DFT results

Y₂Po₃O₉ (C2) by r2SCAN, of the electrons alone, at long wavelengths → refractive index 2.300, birefringence 0.093
BeCa₂N₂ (I4/mmm) by an independent-particle absorption spectrum (r2SCAN, shifted to HSE06's gap) → electronic permittivity by independent particles 4.90, long-wave birefringence by independent particles 0.229, long-wave refractive index by independent particles 2.21, spread of the onset of absorption between polarisations 0.41 eV, calculated height of the onset of absorption above the band gap 0.97 eV
NaMg₄As₃O₁₂ (I4̄2d) by r²SCAN → net moment 0.00 μB per atom
CeCs₂Br₆ (Fm3̄m), element: Cs by r2SCAN+rVV10, harmonic → lowest optical phonon at Γ (negative if imaginary) by r2SCAN 25 cm⁻¹, highest phonon at Γ without the LO shift by r2SCAN 206 cm⁻¹, lowest phonon among the waves that double the cell (negative if imaginary) by r2SCAN 23 cm⁻¹, most imaginary phonon (negative, or 0 if there is none) by r2SCAN 0 cm⁻¹, top of the phonon spectrum by r2SCAN 225 cm⁻¹, mean phonon frequency by r2SCAN 84 cm⁻¹
Ga₂SrSe₄ (P4/nbm) by r²SCAN → volume 27.1 Å³ per atom
PbCs₂F₄ (Pbcn) by r²SCAN → calculated band gap 4.36 eV
Zn₂NH₂F₃ (Pc) by r2SCAN+rVV10 → lowest optical vibration at Γ 38 cm⁻¹, highest vibration at Γ, with the longitudinal shift 3493 cm⁻¹, mean frequency of the polar vibrations 137 cm⁻¹
TlSe (Fm3̄m) by r²SCAN → volume 27.2 Å³ per atom [experiment: TlSe (I4/mcm): volume = 28.02 Å³/atom (diffraction)]
NbLaO₄ (Cmc2₁) by r²SCAN → energy of formation -3.39 eV per atom
Sc₂BN (Cmcm) by r²SCAN → density 3.85 g/cm³, energy above competing phases 68 meV/atom, cohesive energy 6.12 eV/atom, states at Fermi level 0.31 per eV per atom
Ti₉Nd₈O₂₄S₆ (C2/m) by r²SCAN → energy of formation -3.23 eV per atom
SrBaSeS (R3m), temperature: 300, carriers: electrons, doping: 19 by r2SCAN's bands with HSE06's correction to the gap (with spin-orbit coupling) → calculated band gap with spin-orbit coupling 2.90 eV
Na₂KBP₂ (I4/mmm) by r²SCAN → net moment 0.00 μB per atom
SrRuB (P4/nmm) by anisotropic Eliashberg theory in PBEsol → superconducting temperature by anisotropic Eliashberg theory 0.6 K
GaSbO4 (I41md) by r2SCAN+rVV10 → energy of formation -1.87 eV per atom
PdAgPb2Bi2 (F222) by r²SCAN → energy of formation -0.05 eV per atom